{"compound": "Pd1 Pt1 Zr2", "space_group": "Amm2, no. 38", "method": "DFT (PBEsol)", "V/N [Å^3/atom]": 18.6}
{"compound": "Ca3 Se2 Te1", "space_group": "P3̄m1, no. 164", "system": "pressurized to 3 GPa", "method": "PET-OMAD-S (machine-learned potential)", "V/N [Å^3/atom]": 25.6}
{"compound": "Cl5 F1 K1 Pd1 Rb2", "space_group": "Cm, no. 8", "method": "DFT (PBEsol)", "V/N [Å^3/atom]": 26.6}
{"compound": "S2 Se2 Ti1 W1", "space_group": "P6̄m2, no. 187", "method": "BEEF-vdW", "V/N [Å^3/atom]": 21.6}
{"compound": "Mg2STe", "space_group": "R3m", "method": "DFT (r2SCAN)", "V/N [Å^3/atom]": 27.8}
{"compound": "LiScS2", "space_group": "P-3m1", "method": "DFT (PBEsol)", "V/N [Å^3/atom]": 17.4}
{"compound": "HfCoP", "space_group": "P-62m", "method": "DFT (r2SCAN)", "V/N [Å^3/atom]": 13.5}
{"compound": "Mg1 S1 Se1 Zn1", "space_group": "Cc, no. 9", "method": "PET-OMat-S (machine-learned potential)", "V/N [Å^3/atom]": 23.4}
{"compound": "Al2 Sr1 Te4", "space_group": "I422, no. 97", "method": "rev-vdW-DF2", "V/N [Å^3/atom]": 33.4}
{"compound": "Cu1 Pt4", "space_group": "I4/mmm, no. 139", "method": "DFT (PBEsol)", "V/N [Å^3/atom]": 14.3}
{"compound": "Mg2Zn3Se4Te", "space_group": "R3m", "system": "-2.4% uniaxial strain along [1-100]", "method": "SevenNet-l3i5 (machine-learned potential)", "V/N [Å^3/atom]": 26.0}
{"compound": "V3Al", "space_group": "Pm-3n", "system": "+0.75% uniaxial strain along [110]", "method": "hybrid DFT (HSE06)", "remark": "doubtful", "V/N [Å^3/atom]": 13.6}
{"compound": "S2 Te1 Zn3", "space_group": "I2₁2₁2₁, no. 24", "method": "DFT-LDA", "V/N [Å^3/atom]": 19.4}
{"compound": "Al1 Au2", "space_group": "C2/m, no. 12", "method": "HISS", "remark": "doubtful: it relaxed to a cell whose proportions differ from the given one's by over 8%", "V/N [Å^3/atom]": 16.8}
{"compound": "Co1 Sb1 Sn1", "space_group": "F4̄3m, no. 216", "method": "PET-OMat-S (machine-learned potential)", "V/N [Å^3/atom]": 20.3}
{"compound": "Ruddlesden-Popper Ba2SnO4", "space_group": "I4/mmm", "method": "PET-MAD-S 1.6 (machine-learned potential)", "V/N [Å^3/atom]": 16.4, "measured": "volume = 16.17 Å³/atom (diffraction)"}